Computed values

Tl2As2SnS6 (P-3, no. 147), (0001) plane strained biaxially by -1.2% | HSE06@PBE | computed minimum direct band gap 1.899 eV; vs experiment: unstrained Tl2As2SnS6 (P-3): band gap = 1.68 eV (powder, diffuse reflectance)
YInAl2O6 (R32, no. 155) | PBEsol | computed minimum direct band gap 2.275 eV
Ag2AlBZrO6 (R3m, no. 160) | GW (G0W0@PBE) | computed minimum direct band gap 2.011 eV
Sr3Hf2ZrO9 (P4/mmm, no. 123), (001) plane strained biaxially by -1.5% | HSE06@PBE | computed minimum direct band gap 5.708 eV